- LaSi2TaO8 (I-4m2): GGA-PBE (remark: doubtful) electron band mass 2.23 m_e
- antifluorite K2S: GGA-PBE a-axis lattice constant 7.461 angstrom; vs measured: a = 7.39 Å (fluorite, X-ray diffraction)
- FeIn2O4 (Fd-3m): GGA-PBEsol net spin moment 0.6 Bohr magnetons per atom
- Ge5Si7 (#1), gallium incorporated on the germanium sublattice (site 5 of 5), 1-in-10 replacement: r²SCAN (remark: doubtful: it includes the strain energy of another functional's geometry) substitution energy 0.6 eV
- HfO2 (Pbca): HSE06@PBE theoretical energy band gap 5.9 eV; vs measured: HfO2 (amorphous): band gap 5.7 eV (electron energy loss spectroscopy)
- TiN: GGA-PBE D(E) averaged from about 0.4 eV below to about 0.4 eV above E_F 0.399 states/eV per atom
- Ni3Sn3Bi (#8), (010) surface, 6.1 Å thick layer: r2SCAN+rVV10 (remark: doubtful: it includes the strain energy of another functional's geometry) surface energy γ 1.2 J m⁻²
- ZrTiN2 (P4/mmm), neutral O interstitial, 32-atom cell, from the pure elements: MACE-MPA-0 (machine-learned potential) defect formation enthalpy ΔH_f -0.5 eV
- LiSiNO (#29), (100) surface, 13.0 Å thick layer: WC electron affinity (EA) 2.4 eV
- PbSiC2 (#156), aluminum incorporated on the silicon sublattice (site 2 of 3), 1-in-9 replacement: r²SCAN substitution energy -0.1 eV
- ordered Si0.5Ge0.5 (#36), gallium incorporated on the silicon sublattice, 25% Ga doping, +2.4% biaxial strain in the (10-10) plane: GFN1-xTB (tight binding) theoretical E_LUMO − E_HOMO 0.000 eV
- HfTaNbC3 (P3m1), neutral Hf-on-Nb antisite, 24-atom cell: LDA D(E) averaged from about 0.4 eV below to about 0.4 eV above E_F 0.283 states/eV per atom
- TaN, (10-10)-oriented slab, about 7 Å thick, with vanadium in place of the outermost tantalum: revPBE D(E) averaged from about 0.2 eV below to about 0.2 eV above E_F 0.562 states/eV per atom
- ordered Sn0.2Si0.8C (#156), nitrogen incorporated on the carbon sublattice (site 3 of 5), 1-in-20 replacement: LDA (remark: doubtful) substitution energy -0.9 eV
- TiZrSnS6, sheet: rev-vdW-DF2 (remark: doubtful: it includes the strain energy of another functional's geometry) enthalpy of formation -1.1 eV per atom
- BP (P63/mmc), sheet, 1 layer: LDA theoretical energy band gap 0.8 eV; vs measured: bulk BP (F-43m): band gap 2.0 eV (298 K)
- TaSnSe4 (#164), neutral selenium vacancy defect (next to 3 Ta), 24-atom supercell, elemental reference states: optB88-vdW (remark: doubtful: it includes the strain energy of another functional's geometry) defect formation enthalpy ΔH_f 2.5 eV
- 6H-SiC (#186): GGA-PBE theoretical width of the largest electronic gap close to E_F 2.023 eV, theoretical E_LUMO − E_HOMO 2.023 eV; vs measured: band gap 3.0 eV (6H, indirect)
- tetragonal Mn3Ga, neutral gallium vacancy defect, 32-atom simulation cell, Ga-rich chemical potentials: PET-OMat-S (machine-learned potential) defect formation enthalpy ΔH_f 2.4 eV
- 3R-GaSe: PBE+D3(BJ) cell volume per atom 24 Å3/atom; vs measured: GaSe (P63/mmc): volume 24.24 Å³/atom (diffraction)
- AlInGa4As6 (#8), (010) surface, 12.2 Å thick layer: HSE06@PBE electron affinity (EA) 3.9 eV
- NbWSe3Te (#156), phosphorus incorporated on the selenium sublattice (site 2 of 3), 1-in-12 replacement: optB88-vdW (remark: doubtful: the average over energy may be far from the value at the Fermi level itself, and can even change the other way) D(E) averaged from about 0.4 eV below to about 0.4 eV above E_F 0.462 states/eV per atom
- HfNi4As2, (001)-oriented slab, ca. 8 Å thick, in the ordered crystal's own setting: GGA-PBE workfunction 4.6 eV
- NbMoSe2Te2 (#187), vanadium incorporated on the niobium sublattice, 25% V substitution: revPBE+D3(BJ)-ATM total spin magnetic moment of the cell 1.718 Bohr magnetons, maximum local spin moment 0.943 Bohr magnetons